formula, space group, case, experimental value, method, remark, result
silver(I) nitrite, #44, "sheet, 3 ML", -, PBE+D3(BJ), -, cleavage energy 0.4 J/m2
Pt₂CuAl₆, #164, -, -, PET-MAD-S 1.6 (machine-learned potential), without LO-TO splitting, highest zone-center phonon 291 cm-1
Ti₄Ta₂NbMoC₈, #6, -, -, DFT-PBEsol, -, formation energy -0.7 eV/atom
rock-salt YN, Fm-3m, "(001) surface, 4.9 Å film", -, HSE06@PBE, -, electron affinity 1.9 eV
LaY₂LuO₆, #156, "(112̄0) surface plane, 5.5 Å slab", -, HSE06@PBE, -, calculated band gap 4.1 eV
bismuth oxyselenide, #139, -, volume 18.49 Å³/atom (diffraction), DFT-r2SCAN, -, volume 19 Å³/atom
ordered SnS₀.₅Se₁.₅, #8, -, -, PET-OMat-S+D3(BJ) (machine-learned potential), -, shear modulus (Hill average) 19.03 GPa; Young's modulus (Hill average) 48.78 GPa; Poisson's ratio (Hill average) 0.282
CaInAs, #160, -, -, PET-OMAD-S (machine-learned potential), -, volume 27 Å³/atom
Cu5NiO8, R-3m, -, -, DFT-PBEsol, -, magnetic moment 0.0 μB/atom
Hg4ZnS5, R3m, "(11-20) surface, 6.2 Å film", -, HSE06+D4, -, ionization potential 6.3 eV
β-GaSe, P63/mmc, "Zn substituting for Ga, 1 in 16", -, DFT (LDA), doubtful: it includes the strain energy of another functional's geometry, substitution energy 0.7 eV
ordered Ta₀.₂₅Nb₀.₇₅C, #166, "(112̄0) surface plane, 6.3 Å slab", -, DFT-PBEsol, -, surface energy 3.5 J/m2
ordered Zr₀.₅Ti₀.₅Si₂, #38, "(010) surface plane, 3.6 Å slab", -, DFT-PBEsol, -, work function 4.4 eV
P-copper tungsten sulfide, -, "sheet, 2 ML", "bulk Cu2WS4 (I-42m): band gap 2.1 eV (powder, diffuse reflectance)", vdW-DF-cx, -, calculated band gap 1.5 eV
phenacite-type trigermanium tetranitride, -, "(0001) surface plane, 4.7 Å slab", -, PBE+D3, -, electron affinity 5.7 eV
ordered Na₀.₅Li₀.₅Cl, #166, -, -, DFT-r2SCAN, -, formation energy -2.1 eV/atom
Y₂ClF, #160, "(112̄0) surface plane, 5.5 Å slab", -, PET-MAD-S 1.6 (machine-learned potential), -, surface energy 0.7 J/m2
gold, -, "(111) surface plane, 4.7 Å slab", -, DFT-PBEsol, doubtful, density of states within about 0.2 eV of the Fermi level 0.307 states/eV per atom
In₂Al₂S₅O, #5, -, -, r2SCAN+D3(BJ), -, volume 18 Å³/atom
elemental sulfur, #154, "arsenic substitutional (AsS), 1/27 substitution", -, DFT-PBE, -, substitution energy 0.5 eV
ferroelectric orthorhombic zirconium(IV) oxide, -, "(100) surface plane, 10.5 Å slab", ZrO2 (phase not stated): electron affinity 2.5 eV, DFT-PBEsol, -, electron affinity 3.8 eV
nickel monosilicide, -, "(001) film, thickness ~8 Å, Ge replacing the outermost Si atoms", -, DFT-PBE, -, mean distance to the nearest neighbour 2.297 Å; height between the outermost atoms 7.709 Å; distance from a replaced site to the nearest atom of the rest of the film 2.393 Å
Sc₆Ga₂AlInN₁₀, #38, -, -, HSE03, doubtful: it includes the strain energy of another functional's geometry, energy of mixing from Sc3GaAlN5 and Sc3GaInN5 in the I4mm structure 8.548 meV/atom
Pt₂AuAg, #12, "(010) surface plane, 4.2 Å slab", -, DFT (LDA), -, density of states within about 0.2 eV of the Fermi level 1.216 states/eV per atom
Pd₅Pt₇Zn₂Al₂, #121, -, -, PET-OMat-S (machine-learned potential), -, bulk modulus 179 GPa
Cs₂SnI₃Cl₃, #42, -, -, PET-OMat-S (machine-learned potential), -, highest zone-centre vibration of the computed cell 259.5 cm⁻¹; energy of mixing from Cs2SnI6 and Cs2SnCl6 in the Fm-3m structure 19.00 meV/atom
ThB12, Fm-3m, "(001) surface, 3.8 Å film", -, rVV10, doubtful, density of states within about 0.2 eV of the Fermi level 0.156 states/eV per atom
CoCu, #12, "(100) surface plane, 4.0 Å slab", -, DFT-PBEsol, -, work function 4.9 eV
face-centered cubic titanium, -, "(110) surface plane, 7.2 Å slab", Ti (P63/mmc): work function 4.33 eV, rev-vdW-DF2, -, work function 3.4 eV
elemental selenium, #221, -, "Se (trigonal): band gap 1.8 eV (300 K, direct)", LDA (VWN), -, calculated band gap 0.0 eV
WMoS₂Te₂, #6, -, -, optB88-vdW, -, density of states within about 0.4 eV of the Fermi level 0.301 states/eV per atom
Ni₄BiAs₃P₄, #1, -, -, DFT-PBEsol, -, density 7.251 g/cm³; mean distance to the nearest neighbour 2.289 Å; lattice constant a 5.658 Å; lattice constant b 5.662 Å; lattice constant c 5.670 Å; mean distance from As to its 4 nearest neighbours 2.409 Å